DFT results

RuNiCu9Al [P3m1] was studied in PET-OMat-S (machine-learned potential) (remark: without LO-TO splitting), where its highest-frequency Γ mode without LO–TO splitting equals 291 cm-1.

Within vdW-DF, SrSnP2O8 [C2/m] is found to have a computed minimum direct band gap of 4.046 eV.

Within HSE06, CaZnPH [P63mc] is found to have a computed energy band gap of 1.6 eV.

PtFe5 [C2/m] (FM state) was studied in HSE06, where its cell volume per atom equals 13 Å³/atom.

Within PBEsol, cubic perovskite barium zirconium oxide (biaxially strained by -2% in the (110) plane) is found to have a hole effective mass (harmonic mean over directions) of 1.240 m_0, a strain energy of 12.29 meV/atom and an average of the two in-plane principal stresses (tension taken as positive) of -6.962 GPa.

Within SCAN+rVV10, MgPtGa [I4mm] is found to have a computed energy band gap of 0.0 eV.

InAlP2 [P-4m2] (at 2 GPa) was studied in SCAN, where its computed energy band gap equals 1.8 eV. As measured, Al0.5In0.5P (alloy, F-43m) has a smallest direct gap of 2.69 eV (film, 5 K).

Within r2SCAN, CsAsCl6 [R-3m] is found to have a cell volume per atom of 31 Å³/atom.